According to MACE-MPA-0 (machine-learned potential), Sc2Se6Sn3 (space group P-31m) (remark: without LO-TO splitting) has a maximum zone-center phonon frequency (no LO-TO splitting) of 214 1/cm.

At the DFT-r2SCAN level, CrMnNb2 (space group Fm-3m) shows a cell length a of 6.135 Å, a density ρ of 8.423 g/cm^3 and a mean nearest-neighbour distance of 2.656 Å.

At the rigid-ion Morse (force field) level, zinc metasilicate ilmenite (uniaxial [0001] strain of +2.4%) shows a volume per atom of 9 Å³/atom. Experimentally, unstrained ZnSiO3 (C2/c) has a volume of 11.05 Å³/atom (diffraction).

According to vdW-DF-cx, 2H delafossite CuO2Y (remark: doubtful) has an effective mass of electrons of 0.73 m₀.

At the DFT-PBEsol level, Ba2GeSe4 (space group P21/m) shows a volume per atom of 30 Å³/atom. Experimentally, it has a volume of 30.72 Å³/atom (diffraction).

At the GFN1-xTB (tight binding) level, AgCl3 (space group R-3m) shows an arithmetic mean of the Voigt and Reuss shear moduli of 4.20 GPa, a modulus of elasticity (Hill average) of 12.13 GPa, a c11 of 32.80 GPa, a c12 of 24.51 GPa and a c13 of 49.71 GPa.

At the EAM (force field) level, Co4Pd5 (space group I4/mmm) shows a c44 of 91.35 GPa, a ν_VRH of 0.355, a longitudinal wave velocity of the polycrystalline aggregate of 5.122 km s⁻¹, a shear sound speed (polycrystalline) of 2.426 km s⁻¹ and a ΘD (elastic) of 342.5 K.

At the DFT-HSE06 level, Co3FePt (space group P21/m) (P = 12 GPa) shows a calculated band gap of 0.0 eV.